Al₂GaLuO₆ [Cm, No. 8] by PBEsol => computed lowest direct band-gap energy E_dir 3.252 eV
ZnMgO₂ [P3m1, No. 156] by HSE06@PBE => computed lowest direct band-gap energy E_dir 3.467 eV [measured: ZnMgO2 (alloy, P63mc): band gap = 4.5 eV (film)]
Sn₂CdMgO₆ [R3, No. 146], under biaxial strain of +2% in the (0001) plane by PW91 => computed lowest direct band-gap energy E_dir 1.512 eV
MgS [P6₃mc, No. 186], initial symmetry P63mc by r²SCAN+D3(BJ) => computed lowest direct band-gap energy E_dir 4.224 eV
BiSbSe₂Te, sheet, in-plane εxx = εyy = +2% by HSE06@PBE => computed lowest direct band-gap energy E_dir 1.562 eV
rorisite (CaFCl) [P4/nmm, No. 129], at 2.5 GPa by HSE06@PBE => computed lowest direct band-gap energy E_dir 7.248 eV
Zn7S4Se3 [R3m], -0.75% biaxial strain in the (0001) plane by PBE+D3(BJ) => computed lowest direct band-gap energy E_dir 1.499 eV
ScAuI₄ [C2/m, No. 12] by PBE0 => computed lowest direct band-gap energy E_dir 1.934 eV
BiRbSe₂ [R3̄m, No. 166] by HSE06@PBE => computed lowest direct band-gap energy E_dir 2.045 eV
rock-salt LiBr [Fm-3m] by GW (G₀W₀@PBE) => computed lowest direct band-gap energy E_dir 7.450 eV [measured: band gap = 7.6 eV (NaCl structure)]
Rb2Mg2SbBi [P4mm], +2% uniaxial strain along [001], other dimensions held by GW (G₀W₀@PBE) => computed lowest direct band-gap energy E_dir 0.889 eV
GeIn₃SbSe₇ [P3m1, No. 156] by PBE0 => computed lowest direct band-gap energy E_dir 1.555 eV
α-Bi₂SeO₅ [Aem2, No. 39], uniaxial strain ε = +1.5% along [001] by HSE06@PBE => computed lowest direct band-gap energy E_dir 3.995 eV
SnLi₂N₂ [P3̄m1, No. 164], strained +1.12% in shear between [0001] and [11̄00] by PBE0 => computed lowest direct band-gap energy E_dir 4.155 eV
PbMnSe2 [I41/amd] by PW91 => computed lowest direct band-gap energy E_dir 0.707 eV
ZnMgSi₂N₄ [P2₁, No. 4], uniaxial strain ε = +1.6% along [100] by PBEsol => computed lowest direct band-gap energy E_dir 3.893 eV